First-principles data

Task: estimate the MACE-MPA-0 (machine-learned potential) result for tantalum [Im-3m].
Answer: relative total energy (Pm-3n phase taken as zero) 1.08 meV atom⁻¹

Experiment gives Ti3Ir (Pm-3n) a Debye temperature of 239 K (polycrystal, calorimetric, T³ term of the low-temperature heat capacity).
Task: estimate the PBEsol result for Ti3Ir [Fm-3m] (remark: not the ground state).
Answer: relative total energy (Pm-3n phase taken as zero) 48.52 meV atom⁻¹, Hill-averaged Poisson ratio 0.334, longitudinal sound speed in the polycrystalline material 5.375 km/s, speed of sound (shear waves, polycrystal) 2.682 km/s and elastic-constant Debye temperature T$_{D}$ 363.2 K

Task: estimate the RPA@PBEsol result for bcc cobalt (remark: doubtful: it includes the strain energy of another functional's geometry).
Answer: relative total energy (Pm-3n phase taken as zero) -14.98 meV atom⁻¹